First-principles data

Formula; Space group; System; experiment; Functional; Remark; Result
alpha-AgGaO2; R-3m, No. 166; mercury incorporated on the silver sublattice (Hg_Ag), 14.3% Hg; undoped AgGaO2 (3-layer polytype, R-3m): band gap 2.5 eV (powder, diffuse reflectance); HSE; -; "calculated widest gap near the Fermi level 1.105 eV; calculated gap between filled and empty levels 0.000 eV"
CaAgZn4; F-43m, No. 216; -; -; r2SCAN+SOC; -; density of states within about 0.4 eV of the Fermi level 0.379 states/eV per atom
Pd7Al3; C2/m, No. 12; -; -; r²SCAN; -; shortest distance between two atoms 2.532 Å
Ti3Cu4Al2; P-3m1; (11-20) surface, 6.4 Å film; -; GGA-PBEsol; -; net moment 0.18 μB per atom
3C-GaP; -; sodium incorporated on the gallium sublattice (Na_Ga), 6.25% Na; undoped GaP (zincblende, F-43m): band gap 2.27 eV (300 K); TASK; doubtful: the moment doesn't fit the electron count, so bands are partly filled on this k-mesh; "calculated widest gap near the Fermi level 2.163 eV; calculated gap between filled and empty levels 0.000 eV"
YTi3Pd12; P4/mmm, No. 123; neutral palladium vacancy defect (Vac_Pd) (site 2 of 5), 32-atom cell; -; r²SCAN; -; "mean outward shift of the defect site's first shell of neighbours -0.050 Å; largest shift of a host atom 0.083 Å"
Ta3Nb4Mn; P4/mmm, No. 123; (110) slab, 4.5 Å film; -; HSE; doubtful: the cells may be in different spin or electronic states, so their differences needn't come from the stated change; net moment 0.19 μB per atom
TiMo2TaS8; P-6m2, No. 187; antimony incorporated on the molybdenum sublattice (Sb_Mo), 1 in 6; -; rVV10; -; density of states within about 0.4 eV of the Fermi level 0.434 states/eV per atom
Pb5HgTe6; C2/m; neutral Pb vacancy (site 3 of 3), 36-atom cell, from the pure elements; -; LDA; doubtful: it includes the strain energy of another functional's geometry; defect formation energy 1.99 eV
Ga7P3As3Sb; Cm, No. 8; neutral arsenic interstitial (As_i), 42-atom cell, from the pure elements; -; HSE; doubtful: it includes the strain energy of another functional's geometry; defect formation energy 3.44 eV
LaCoC; P21/c, No. 14; -; -; SevenNet-0 (machine-learned potential); -; volume 16.1 Å³ per atom
Y3Ag2Si4; C2/m; -; -; PET-OMat-S (machine-learned potential); -; lowest optical phonon at the zone centre (negative if imaginary) 54.71 cm⁻¹
ordered SrAl0.5In0.5Bi2; Pmma, No. 51; -; -; r²SCAN; -; energy of formation -0.40 eV per atom
La5Co2Te; Fmmm, No. 69; aluminum incorporated on the cobalt sublattice (Al_Co), 1 in 8; -; MACE-MPA-0 (machine-learned potential); -; substitution energy -0.39 eV
Rb2Hg2SnI4; I4/mmm, No. 139; -; -; HSE; -; energy of formation -0.94 eV per atom
Ti3Co2Al3; P-62m, No. 189; (10-10) slab, 5.8 Å film; -; GGA-PBEsol; -; surface energy 2.53 J/m²
ordered Ba1.5Sr0.5RhH5; Pmm2, No. 25; -; -; PET-OMat-S (machine-learned potential); -; bulk modulus 35 GPa
A15 V3Pt; Pm-3n; Ga substituting for Pt, 1 in 8; -; PET-OMat-S (machine-learned potential); -; substitution energy 0.78 eV
Mg2HgSe3; Cc, No. 9; -; -; MS0; doubtful: it includes the strain energy of another functional's geometry; energy of formation -1.00 eV per atom
Y3Cu2Zn4; C2/m, No. 12; (110) slab, 7.9 Å film; -; HSE; doubtful: it includes the strain energy of another functional's geometry; surface energy 1.21 J/m²
TeAsI; C2/m, No. 12; neutral arsenic vacancy defect (Vac_As), 36-atom cell; -; HSE06+SOC; doubtful: the moment doesn't fit the electron count, so bands are partly filled on this k-mesh; "calculated widest gap near the Fermi level 0.537 eV; net spin moment of the cell 0.812 μB; largest spin moment on one atom 0.363 μB; largest orbital moment on one atom, in size 0.026 μB"
ZrPd2Cu; -; (100) film, about 8 Å thick ({110} on the underlying tetragonal axes), with Ag for the outermost Cu; -; HSE; -; calculated band gap 0.00 eV
Hf2Sb; I4/mmm, No. 139; (001) slab, 4.7 Å film; -; GGA-PBEsol; -; work function 3.60 eV
Ta2NbMo3Co15Pt3; P1, No. 1; -; -; GGA-PBEsol; -; "density 12.71 g/cm³; mean distance to the nearest neighbour 2.484 Å; lattice constant a 6.608 Å; lattice constant b 6.611 Å; lattice constant c 6.683 Å; mean distance from Ta to its 12 nearest neighbours 2.601 Å"
GdPdSb; -; film, in (10-10) orientation,, about 8 Å thick; -; r²SCAN; -; work function 4.45 eV
PtS; P42/m, No. 84; cobalt incorporated on the platinum sublattice (Co_Pt) (site 3 of 3), 6.25% Co; undoped PtS (tetragonal, B17, P42/mmc): optical gap 0.8 eV (polycrystal); DD-r2SCANH; -; "calculated widest gap near the Fermi level 0.684 eV; calculated gap between filled and empty levels 0.684 eV; net spin moment of the cell 1 μB; largest spin moment on one atom 1.150 μB"
LaTlSe2; R-3m, No. 166; neutral selenium on the thallium site (Se_Tl), 28-atom cell; -; r²SCAN; -; net spin moment of the cell 3 μB
A15 Mo3Al; Pm-3n, No. 223; chromium incorporated on the molybdenum sublattice (Cr_Mo), 1 in 24; -; r²SCAN; -; "lattice constant a 4.933 Å; mean distance from the doped site to its 14 nearest neighbours 2.847 Å; change in volume per atom -0.780 %"
LaPtGa2; -; (001) film, about 9 Å thick (on the ordered crystal's own axes), with In for the outermost Ga; -; HISS; -; work function 4.36 eV
Pt5Sn; C2/m; -; -; HSE03; -; density of states within about 0.4 eV of the Fermi level 0.620 states/eV per atom
Ba3NiRu2Ir3Sb2As4; P1, No. 1; -; -; PET-OMat-S (machine-learned potential); -; bulk modulus 68 GPa
AuTlSb; Pna21; neutral Tl-on-Sb antisite (site 2 of 2), 24-atom cell, from the pure elements; -; N12; doubtful: it includes the strain energy of another functional's geometry; defect formation energy 0.60 eV